DFT results

[DFT (LDA)] ordered Cd0.75Zn0.25Se in P-43m: ν_VRH = 0.374, polycrystalline longitudinal sound velocity = 3.898 km/s, transverse elastic wave velocity in the polycrystal = 1.751 km/s, θD from the mean sound velocity = 198.3 K
[DFT-PBE] Cd4Zn4STe7 in Cm: shortest Zn nearest-neighbour distance = 2.409 Å, longest Zn bond length in the first coordination shell = 2.742 Å
[DFT-PBEsol] InZn3 in Pm-3m: mean atomic volume = 16.9 Å³/atom
[PET-OMat-S (machine-learned potential)] HfZr2Ti3N6 in C2/m, -1.5% biaxial strain in the (001) plane: mean atomic volume = 10.7 Å³/atom
[r²SCAN+SOC] ordered Ta0.5Nb0.5C in P-6m2: mean atomic volume = 11.5 Å³/atom
[DFT (LDA)] Bi3Al3N8 in P-6, at 15 gigapascals: calculated VBM–CBM gap = 0.00 eV
[DFT-PBEsol] HgHfNSb in P3m1 (remark: doubtful: it includes the strain energy of another functional's geometry): E_f = 0.21 eV atom⁻¹
[MACE-MPA-0 (machine-learned potential)] GaSc2N3 in Immm: lowest zone-centre optic mode frequency (negative when imaginary) = 73.28 cm-1
[HSE06@PBE] Cs2PtI6 in Fm-3m, +0.8% biaxial strain in the (111) plane: calculated VBM–CBM gap = 1.30 eV; vs expt.: unstrained Cs2PtI6 (Fm-3m): band gap = 1.3 eV (powder, experimental gap)
[DFT-PBEsol] MoMnPAs in P3m1 (remark: not the ground state): near-Fermi-level density of states (DOS, window half-width ≈ 0.2 eV) = 0.594 states/eV per atom, average Fermi velocity = 3.265 10⁵ m/s, spin polarization around the Fermi energy = 3.10 %, maximum local spin moment = 1.850 μ_B
[PBE+D3(BJ)] ordered W0.5Mo0.5S2 in Pm, biaxial ε∥ = +0.75%, (001) plane: mean atomic volume = 17.5 Å³/atom
[AM05] TiCrCN in R3m: near-Fermi-level density of states (DOS, window half-width ≈ 0.2 eV) = 0.772 states/eV per atom, average Fermi velocity = 2.050 10⁵ m/s, spin polarization around the Fermi energy = 41.95 %, maximum local spin moment = 1.022 μ_B
[DFT-PBEsol] TiTaW2 in P-3m1, +2% uniaxial strain along [11-20]: lattice parameter along the a axis = 4.495 Å, lattice parameter c = 10.96 Å, ρ = 15.28 g/cc, mean nearest-neighbour distance = 2.694 Å, shortest Ta nearest-neighbour distance = 2.691 Å, longest Ta bond length in the first coordination shell = 3.197 Å
[DFT-PBE] chalcopyrite zinc tin diarsenide, at 6 gigapascals: lowest zone-centre optic mode frequency (negative when imaginary) = 45.85 cm-1
[DFT-PBE] Pd2PtTi3Ge3 in Amm2: ρ = 8.931 g/cc, mean nearest-neighbour distance = 2.575 Å, lattice parameter along the a axis = 3.760 Å, b = 11.50 Å, lattice parameter c = 6.617 Å, mean distance between the platinum site and the 4 closest atoms = 2.532 Å
[GW (G0W0@PBE)] Al2InScO6 in R3: calculated minimum direct energy gap = 5.674 eV
[EAM (force field)] CuTi in P-6m2 (remark: doubtful: it relaxed to a cell whose proportions differ from the given one's by over 8%; without LO-TO splitting): highest optical phonon frequency at Γ = 282 cm-1
[DFT-r2SCAN] Na2TaNbSe6 in R3: hole effective mass (harmonic mean over directions) = 0.754 mₑ
[DFT-PBE] Cu3Na3NAs in Pmmm: near-Fermi-level density of states (DOS, window half-width ≈ 0.2 eV) = 0.219 states/eV per atom
[MACE-MPA-0 (machine-learned potential)] Ga5SbSe4Te5 in Cm (remark: doubtful: it relaxed to a cell whose proportions differ from the given one's by over 8%): E_f = -0.34 eV atom⁻¹
[DFT-PBEsol] Zn5CdMg2Se8 in R3m, biaxial ε∥ = -1%, (0001) plane: CBM effective mass = 0.11 mₑ
[optB88-vdW] Al2Se2Te in R3m: near-Fermi-level density of states (DOS, window half-width ≈ 0.2 eV) = 0.197 states/eV per atom
[DFT-r2SCAN] Cu2Ni2Co in R3m (remark: doubtful: it includes the strain energy of another functional's geometry): E_f = 0.05 eV atom⁻¹
[PET-OMat-S (machine-learned potential)] Sn3Y in Fm-3m, at 3 gigapascals: lowest zone-centre optic mode frequency (negative when imaginary) = 76.88 cm-1